Computed values

W2O3(PO4)2 (R-3m) by r2SCAN+U, of the electrons alone, at long wavelengths => n_max − n_min 0.214, refractive index n 2.220
Al₃Au₉Sm₂ (C2/c) by r2SCAN (remark: 4f moments left out) => magnetization M 0.00 μ_B/atom
rhombohedral perovskite AlBiO₃ by r2SCANh, of the electrons alone, at long wavelengths => n_max − n_min 0.054, refractive index n 2.270
Be₂CuBS₄ (Pmc2₁) by r2SCAN => ε_inf 6.18, frequency of the softest optical mode at the Brillouin-zone center 93 cm-1, highest zone-centre vibrational frequency including the LO shift 700 cm-1, mean polar phonon frequency 552 cm-1
CsRbCdSnTe4 (Fdd2) by r2SCAN+rVV10 => formation enthalpy -0.77 eV atom⁻¹
SnO₂ (C2/m) by r2SCAN => V/N 12.4 Å³ per atom; vs lab value: SnO2 (P42/mnm): volume = 11.92 Å³/atom (diffraction)
CdCuGe₃As₅ (P1), temperature: 300 by HSE06 => fraction of the scattering of heat-carrying phonons arising from four-phonon (4ph) processes in an HSE06 Boltzmann transport calculation at 300 K 7.6 %, phonon mean free path at 50% cumulative lattice thermal conductivity at 300 K (BTE, HSE06) 215.1 nm
Ru₂W (Pnma) by r2SCAN => formation enthalpy 0.03 eV atom⁻¹
FeF₃ (P6₃22) by r2SCAN+U => V/N 11.8 Å³ per atom; vs lab value: FeF3 (R-3c): volume = 12.98 Å³/atom (diffraction)
InAu₂Dy₂ (P4/mbm) by r2SCAN => V/N 23.1 Å³ per atom; vs lab value: volume = 22.99 Å³/atom (diffraction)
Ga₃OCl₄(1-10) slab (P-1) by r2SCAN+rVV10 => E_surf 0.14 J/m2
GeSe (R-3m), (0001) surface by r2SCAN+rVV10 => valence band maximum below the vacuum level 4.49 eV; vs lab value: GeSe (orthorhombic layered, Pnma): ionisation energy = 5.48 eV (XPS)
m-NbLaO₄(010) slab by r2SCAN => E_surf 0.70 J/m2
Sn₂FeSbO₈ (Cmmm), temperature: 300 by Boltzmann equation in the hybrid HSE06 => average phonon broadening relative to mode frequency at 300 K from the BTE with the HSE06 hybrid functional 0.98 %, coherence fraction κC/κL at 300 K (HSE06, BTE) 1.36 %
Li₂TeO₄ (P4₁22) by r2SCAN => density ρ 4.51 g/cm3, decomposition energy (negative if stable) -51 meV per atom, E_coh 4.08 eV atom⁻¹; vs lab value: density = 4.48 g/cm³ (tetragonal, distorted inverse spinel, measured density)
Ba2CeTcO6 (Fm-3m) by PBEsol => bulk modulus 151 GPa
Sr18NiTi8O36 (Fmmm) by r2SCAN => bulk modulus 138 GPa
KSbO₅H₄ (P-1) by r2SCAN (remark: or more) => hole effective mass in the heaviest direction 50 m0
AlB2-type MnB₂ by r2SCAN => elastic shear modulus 165.7 GPa, elastic modulus 388 GPa
Li2BeGeS4 (I-4), temperature: 300, grain: 20 by HSE06 => c-axis κl at T = 300 K obtained by solving the BTE at the HSE06 level 16.55 W m-1 K-1
CaNi2O4 (P2/c) by r2SCAN => formation enthalpy -1.67 eV atom⁻¹
PtGaIrSiS2 (P21), (100) surface by r2SCAN => E_surf 0.77 J/m2
MnReB₄ (Pmmn) by r2SCAN => formation enthalpy -0.31 eV atom⁻¹
Ga₂Ge₂As (I4₁/amd) by r2SCAN => bulk modulus 66 GPa